Benchmark for C26H14Cl2N2O4 (P-1)

Volume
- calculated, r²SCAN+rVV10: 10.5 Å³/atom
- measured: 11.18 Å³/atom (296 K, diffraction)